First-principles data

| formula | symmetry | system | theory | remark | result | lab value |
|---|---|---|---|---|---|---|
| tetragonal SrZrO3 | I4/mcm | - | r²SCAN | - | formation energy -3.64 eV per atom | SrZrO3 (Pnma): formation enthalpy = -1778.2 kJ/mol (298 K) |
| GaAlN2 | C222 | neutral Ga on the Al site, under -1.5% of biaxial strain in the (110) plane ({100} on the underlying cubic axes), 32-atom cell, from the pure elements | GGA-PBEsol | - | formation energy 1.80 eV | - |
| Ba3ZrTi2O9 | Amm2 | neutral Zr-on-Ti antisite, 30-atom cell, from the pure elements | GGA-PBEsol | - | formation energy -0.72 eV | - |
| Pt2GeSi | Pmc21 | - | AM05 | doubtful: it includes the strain energy of another functional's geometry | formation energy -0.60 eV per atom | - |
| beta-NaS (11-20) surface | - | 6.8 Å film | SevenNet-l3i5 (machine-learned potential) | - | surface energy 0.36 J/m² | - |
| BaAgBi | P63/mmc | (11-20) surface, 4.9 Å film | GGA-PBE | - | theoretical smallest direct gap 0.847 eV | - |
| LiAgTa2O6 | R32 | - | DFT-LDA | - | theoretical band gap 1.91 eV | - |
| SrCaTe2 | P4/mmm | - | GGA-PBEsol | - | theoretical smallest direct gap 1.468 eV | - |
| HfZrN2 | P4/mmm | - | rev-vdW-DF2 | doubtful: it includes the strain energy of another functional's geometry | energy of mixing from HfN and ZrN in the Fm-3m structure 2.428 meV/atom | - |
| BaSr7Zn4S12 | Pm | - | GGA-PBE | - | mean distance from Sr to its 7 nearest neighbours 3.096 Å; mean distance from Ba to its 7 nearest neighbours 3.184 Å | - |
| InGaPAs (11-20) surface | R3m | 4.1 Å film | SCAN | - | theoretical band gap 1.92 eV | - |
| Sn3SSe5 | Cm | sheet, 4 layers | DFT-LDA | - | theoretical smallest direct gap 0.608 eV | bulk Sn3SSe5 (alloy, P-3m1): optical gap = 1.41 eV (300 K, piezoreflectance) |